Computed values

We ran PET-MAD-S 1.6 (machine-learned potential) on MoPt2-type VPt2 [Immm] (+1% biaxial strain in the (001) plane) and found that its minimum optical phonon frequency ω<sub>min</sub> at the Γ point (imaginary modes negative) is 95.95 cm-1.

We ran revPBE0 on Al4Se3S3 [Cm] and found that its computed minimum vertical band gap is 3.225 eV.

We ran r2SCAN on tetragonal Cd<sub>3</sub>Zn<sub>2</sub>S<sub>5</sub> (cadmium zinc sulfide) [I-4m2, no. 119] and found that its theoretical density is 4.554 g/cc, its nearest-neighbor distance averaged over all atoms is 2.428 Å, its lattice parameter a is 3.992 Å, its unit-cell parameter c is 28.76 Å and its average distance from the Zn site to its 4 nearest neighbors is 2.361 Å.

When GaAl2NP2 [Imm2] (at 4.5 GPa) is calculated with PBEsol, the computed minimum vertical band gap is 0.399 eV.

We ran LDA on Sr3CaO4 [Pm-3m] (+1% uniaxial strain along [001]) and found that its strain-induced change in total energy is 0.887 meV per atom and its σ (uniaxial, tension positive) is 1.877 GPa.

We ran SOGGA on MnPd2In [Fm-3m] and found that its near-Fermi-level density of states (DOS, window half-width ≈ 0.2 eV) is 0.472 states/eV per atom, its avg. Fermi velocity v<sub>F</sub> is 6.956 10⁵ m/s, its spin polarisation in the vicinity of the Fermi level is -21.69 % and its maximum site-projected spin moment is 3.852 μB. In the lab, it shows an ordered moment of 4.3 μB (powder, for Mn, neutron diffraction).

We ran HSE06 on orthorhombic Mg<sub>2</sub>HfO<sub>4</sub> (magnesium hafnium oxide) [Pbam, no. 55] and found that its computed energy gap is 5.98 eV.

We ran r2SCAN on trigonal Pd<sub>2</sub>In<sub>2</sub>Sn intermetallic [P-3m1, no. 164] and found that its e-ph resistivity at room temperature (I ∥ ab) is 10.13 μΩ cm, its phonon-induced electrical resistivity in the c direction at room temperature is 23.94 μΩ cm, its electron-phonon coupling parameter is 0.282 and its mean free path l<sub>e</sub> of conduction electrons at room temperature is 14.89 nm.

We ran GFN1-xTB (tight binding) on trigonal In<sub>2</sub>PAs [P3m1, no. 156] (biaxially strained by +2.4% in the (0001) plane) and found that its average volume per atom is 28.1 Å^3/atom.

We ran N12 on rhombohedral Ge<sub>3</sub>Te<sub>4</sub> [R-3m, no. 166] (at the lattice parameters of Sn<sub>3</sub>Te<sub>4</sub>) and found that its near-Fermi-level density of states (DOS, window half-width ≈ 0.2 eV) is 0.723 states/eV per atom.

We ran LDA on Y3InN [Pm-3m] and found that its near-Fermi-level density of states (DOS, window half-width ≈ 0.2 eV) is 0.362 states/eV per atom.

When orthorhombic IrAlS (iridium aluminum sulfide) [Pmn2<sub>1</sub>, no. 31] (at the lattice parameters of IrGaS) is calculated with PBEsol, the computed energy gap is 0.50 eV.

We ran SCAN+rVV10 on TaTiHf4Si4 [P4/m] and found that its average volume per atom is 16.8 Å^3/atom.

When CoPtF6 [R-3] (-0.8% biaxial strain in the (10-10) plane) is calculated with HSE06, the minimum optical phonon frequency ω<sub>min</sub> at the Γ point (imaginary modes negative) is 129.4 cm-1.

We ran PET-OMat-S (machine-learned potential) on trigonal GaIn<sub>5</sub>P<sub>5</sub>As [P3m1, no. 156] and found that its bulk modulus B<sub>0</sub> is 58 GPa.

We ran HSE06 on rhombohedral ZnBe<sub>3</sub>S<sub>2</sub>Se<sub>2</sub> [R3m, no. 160] ((0001) biaxial strain, ε<sub>∥</sub> = -4.5%, ε<sub>⊥</sub> = 0) and found that its computed energy gap is 1.95 eV.